Computed values

[GGA-PBEsol] Sr2Sc2O5 (space group P4/mmm), -1% uniaxial strain parallel to [100]: atomic volume = 14 A^3/atom
[GW (G₀W₀@HSE06)] Y3AlTe6 (space group R-3), at a pressure of 1 GPa: calculated minimum vertical band gap = 2.022 eV
[SCAN+rVV10] PbZrS3 (space group Pm-3m) (remark: doubtful): me* = 0.29 mₑ
[LDA] BaAu2As2 (space group P2_1/m): N(E) within ~0.2 eV of EF = 0.394 states/eV per atom
[GGA-PBEsol] Fe3Pt12Cu (space group P4/mmm) (remark: not the ground state): N(E) within ~0.4 eV of EF = 0.981 states/eV per atom, spin polarization around the Fermi energy = -27.59 %, modulus of rigidity (Hill average) = 95.47 GPa, aggregate Young's modulus Y (VRH) = 255.0 GPa, second-order elastic constant C11 = 350.7 GPa, second-order elastic constant C12 = 212.3 GPa
[LDA] TlAt (space group Fm-3m): K0 = 22 GPa
[r²SCAN] Zr4N3 (space group Cmmm), biaxial ε∥ = +2.4%, (001) plane: N(E) within ~0.2 eV of EF = 0.431 states/eV per atom, total energy per atom referenced to zero strain = 19.76 meV per atom, average in-plane stress (tensile positive) = 9.322 GPa
[WC] CoGeSi (space group P6_3/mmc): N(E) within ~0.2 eV of EF = 0.582 states/eV per atom
[HISS] UPd5Al2 (space group I4/mmm): calculated band-gap energy = 0.0 eV
[r²SCAN+rVV10] IrGa4Al (space group I4/mcm), -2.4% biaxial strain in the (001) plane: total energy per atom referenced to zero strain = 10.32 meV per atom, average in-plane stress (tensile positive) = -4.343 GPa
[MACE-MPA-0 (machine-learned potential)] Bi2PbO5 (space group Cmc2_1): minimum optical phonon frequency ω_min at the Γ point (imaginary modes negative) = 51.29 1/cm
[GGA-PBEsol] Au4TeSe5 (space group I4/m): atomic volume = 21 A^3/atom
[GGA-PBEsol] Ta2Pd4Au3 (space group C2/m): N(E) within ~0.2 eV of EF = 0.325 states/eV per atom
[MGGAC] SnGe7C2 (space group I-4m2), +1.5% uniaxial strain along [100] (remark: doubtful): N(E) within ~0.2 eV of EF = 0.157 states/eV per atom
[GFN1-xTB (tight binding)] NbSe2 (space group P6_3/mmc), +1.5% uniaxial strain parallel to [1-100]: atomic volume = 17 A^3/atom [lab value: unstrained NbSe2 (P-6m2): volume 22.24 Å³/atom (diffraction)]
[GGA-PBEsol] Cu2SnSiF12 (space group P-1): maximum site-projected spin moment = 0.787 Bohr magnetons
[MACE-MPA-0 (machine-learned potential)] Sc5SeTe4 (space group R-3m): minimum optical phonon frequency ω_min at the Γ point (imaginary modes negative) = 52.68 1/cm
[r²SCAN+D3(BJ)] C9H4IN3S2 (space group P2_1/c): calculated band-gap energy = 1.6 eV
[PET-OMat-S+D3(BJ) (machine-learned potential)] ilmenite-type ZnSnO3 (space group R-3), +1% uniaxial strain parallel to [0001]: atomic volume = 12 A^3/atom
[r²SCAN] Ta4VB6 (space group Cmmm): lattice parameter a = 3.114 Å, unit cell dimension b = 22.50 Å, length of lattice vector c = 3.255 Å, calculated density = 12.23 g/cm3, mean nearest-neighbour (NN) spacing = 2.056 Å
[r²SCAN] NbWRe2Te8 (space group Pmm2): N(E) within ~0.4 eV of EF = 0.463 states/eV per atom
[mBEEF] Ta2MnS2Se4 (space group P3m1) (remark: doubtful: the cells may be in different spin or electronic states, so their differences needn't come from the stated change): N(E) within ~0.2 eV of EF = 0.304 states/eV per atom, spin polarization around the Fermi energy = -11.10 %
[GGA-PBEsol] CoRu7 (space group Fm-3m), on the lattice of CoNi7: N(E) within ~0.2 eV of EF = 0.690 states/eV per atom, maximum site-projected spin moment = 0.000 Bohr magnetons
[MACE-MPA-0 (machine-learned potential)] W5V3 (space group Cmmm): atomic volume = 15 A^3/atom
[HSEsol] Rh3ReAs4 (space group Pm): calculated band-gap energy = 0.0 eV
[HSE] AgYF4 (space group P4/mmm): formation energy = -3.3 eV/atom
[HSEsol] MgZrN2 (space group I4_1/amd): calculated band-gap energy = 1.5 eV
[DD-RSH-CAM] K2ZnCl2Br2 (space group I4/mmm): calculated minimum vertical band gap = 5.836 eV
[LDA] Fe2Rh3Ge (space group P-3m1): net spin moment = 1.2 μ_B/atom
[SCAN+rVV10] V6MoFe (space group P4/mmm): N(E) within ~0.2 eV of EF = 0.938 states/eV per atom
[PET-MAD-S 1.6 (machine-learned potential)] NbW2Mo4 (space group C2/m): atomic volume = 16 A^3/atom
[v2-sregTM] ScIr2Cd (space group Fm-3m), using the ScIr2In cell parameters: N(E) within ~0.2 eV of EF = 0.487 states/eV per atom, Fermi-surface average of vF = 6.500 10⁵ m/s